Calculated properties

PBEsol+DMFT predicts that substitutional N on the O site (site 1 of 3) in melilite-type Sr2CuSi2O7 (7.14% N) (remark: doubtful: the run may have ended in a false, metastable or unconverged electronic or spin state) has a maximum long-time d-shell magnetic moment in the paramagnetic phase of 0.949 μ_B and an instantaneous d-shell moment (maximum over sites) of 0.982 μ_B.
DFT-r2SCAN gives a neutral Se vacancy (next to 3 Mn and 1 V) in MnVSe3 [Pm] (30-atom cell, from the pure elements) (remark: doubtful: it includes the strain energy of another functional's geometry) a formation energy E_f of 1.5 eV.
PET-OMat-S (machine-learned potential) predicts that HfTiGe4 [C2/m] has an incompressibility of 104 GPa.
SOGGA predicts that substitutional P on the N site in NH4At [P-43m] (1 in 8) (remark: doubtful: it includes the strain energy of another functional's geometry) has a ΔE_sub of 2.6 eV.
vdW-DF3-opt1 gives substitutional Ge on the Te site in hexagonal GaTe [P6_3/mmc] (1 in 16) (remark: doubtful: it includes the strain energy of another functional's geometry) a ΔE_sub of 1.6 eV.
DFT-HSE06 gives a neutral vacancy on the Ca sublattice in CaFe2Al3 [Cmcm] (24-atom cell) an average DOS within approximately ±0.4 eV of the Fermi level of 0.328 states/eV per atom, a spin polarization ratio near the Fermi energy of 3.51 %, a total magnetic moment per cell of 16.94 μ_B and a largest local magnetic moment (spin contribution) of 2.492 μ_B.
SCAN+rVV10 predicts that a (110)-oriented Sr5MgIn4 surface [P4/mmm] (11.4 Å film) (remark: doubtful) has an average DOS within approximately ±0.2 eV of the Fermi level of 0.651 states/eV per atom.
DFT-r2SCAN gives Ta2SnO6 [C2/m] a mh* (harmonic average over directions) of 1.657 m0.
DFT-r2SCAN predicts that a neutral vacancy on the Ir sublattice in ZrIrIn5 [P4/mmm] (28-atom cell) has an average DOS within approximately ±0.4 eV of the Fermi level of 0.413 states/eV per atom.
DFT-r2SCAN gives a film, in (11-20) orientation, of Hf4InC2Sb (about 8 Å thick (on the ordered crystal's own axes), with Bi for the outermost Sb) a calculated band gap Eg of 0.0 eV.
As measured, bulk Ba2Ag2CoO2Se2 (I4/mmm) has a band gap of 1.49 eV (optical). DFT (LDA) predicts that a (100)-oriented Ba2Ag2CoO2Se2 surface [I4/mmm] (4.0 Å film) has a calculated band gap Eg of 0.0 eV.
vdW-DF2 gives a neutral vacancy on the Br sublattice in ordered YOBr0.5I0.5 [P4mm] (48-atom cell) a total magnetic moment per cell of 1 μ_B and a largest local magnetic moment (spin contribution) of 0.173 μ_B.
DFT-r2SCAN gives a (010)-oriented ordered Ta0.5Nb0.5W3 surface [Imm2] (6.7 Å film) a workfunction of 4.9 eV.
DFT-r2SCAN predicts that Zn substituting for Ag in SrAg2Al3 [P6/mmm] (1 in 12) has a ΔE_sub of 0.1 eV.
Experimentally, bulk Ta2Ge (phase not stated) has a band gap of 0 eV (a metal, no gap). DFT-PBEsol predicts that a (101)-oriented Ta2Ge surface [I4/mcm] (4.0 Å film) has a calculated band gap Eg of 0.0 eV.
DFT (LDA) predicts that O substituting for F (10-fold site) in K2ThF6 [P-62m] (16.7% O) has a total magnetic moment per cell of 1 μ_B and a largest local magnetic moment (spin contribution) of 0.687 μ_B.
r2SCAN+SOC gives a neutral vacancy on the Zn sublattice (site 3 of 3) in Sr2AuZn4Sn3 [P-4m2] (30-atom cell, from the pure elements) (remark: doubtful: it includes the strain energy of another functional's geometry) a formation energy E_f of 0.6 eV.
DFT-HSE06 predicts that a neutral C-on-Si antisite (site 1 of 3) in Hf2WSi3C6 [P3m1] (36-atom cell, from the pure elements) (remark: doubtful: it includes the strain energy of another functional's geometry) has a formation energy E_f of 5.1 eV.
r2SCAN+rVV10 gives a neutral vacancy on the Fe sublattice (site 1 of 3) in Fe5Pt6Ni [Cmmm] (36-atom cell, from the pure elements) (remark: doubtful: it includes the strain energy of another functional's geometry) a formation energy E_f of 2.0 eV.
DD-RSH-CAM gives substitutional Se on the N site (site 3 of 3) in Mg2LaNbN4 [Pmn2_1] (1 in 16) a calculated widest gap in the density of states around EF of 1.732 eV, a calculated energy of the lowest unoccupied state relative to the highest occupied state of 1.342 eV, a total magnetic moment per cell of 1 μ_B and a largest local magnetic moment (spin contribution) of 0.267 μ_B.
DFT-HSE06 gives HfNb5Pd4Al6 [Amm2] an average volume per atom of 17 Å³ per atom.
DFT-PBEsol gives substitutional Pb on the Al site (5-fold site) in andalusite (Al2SiO5) (1 in 8) (remark: doubtful: the moment doesn't fit the electron count, so bands are partly filled on this k-mesh) a total magnetic moment per cell of 0.500 μ_B and a largest local magnetic moment (spin contribution) of 0.091 μ_B.
rVV10 gives a sheet of TiSe2 [R-3m] (3 layers) an average DOS within approximately ±0.2 eV of the Fermi level of 0.305 states/eV per atom.
DFT-r2SCAN predicts that substitutional Sr on the Ba site in Ba2PbB6O12 [R-3] (1 in 4) has a ΔE_sub of 0.1 eV.
vdW-DF2 predicts that substitutional W on the Ca site in K2NiF4-type Ca2SiO4 (1 in 10) has a total magnetic moment per cell of 2 μ_B and a largest local magnetic moment (spin contribution) of 1.498 μ_B.
MACE-MPA-0 (machine-learned potential) gives NbCoGe [P6_3mc] (remark: without LO-TO splitting) a top zone-centre optical mode of 265 cm-1.
HISS gives a (001)-oriented ordered PbSe0.5Te0.5 surface [I4_1/amd] (9.4 Å film) (remark: doubtful: it includes the strain energy of another functional's geometry) a surface energy of 0.2 J m-2.
TPSS predicts that PbB2O3F2 [P31m] has a mh* (harmonic average over directions) of 1.705 m0.
DFT-r2SCAN predicts that a neutral vacancy on the As sublattice (site 3 of 3) in ordered In0.75Ga0.25P0.5As0.5 [P-4m2] (32-atom cell, from the pure elements) has a formation energy E_f of 2.7 eV.
DFT-r2SCAN predicts that a neutral Sb-on-Ca antisite (9-fold site) in Ca3Cu2Mn2Sb4 [P-3m1] (33-atom cell) has an average DOS within approximately ±0.4 eV of the Fermi level of 0.245 states/eV per atom, a spin polarization ratio near the Fermi energy of 1.14 %, a total magnetic moment per cell of 0.745 μ_B and a largest local magnetic moment (spin contribution) of 4.095 μ_B.
r2SCAN+rVV10 predicts that the (101) surface of Ba2Ag [I4/mmm] (11.7 Å film) has an average DOS within approximately ±0.2 eV of the Fermi level of 1.118 states/eV per atom.
PBE0-1/3+SOC gives substitutional Al on the Ga site (site 2 of 2) in In4Ga3Sb7 [I-4m2] (1 in 6) a calculated widest gap in the density of states around EF of 1.157 eV and a calculated energy of the lowest unoccupied state relative to the highest occupied state of 1.157 eV.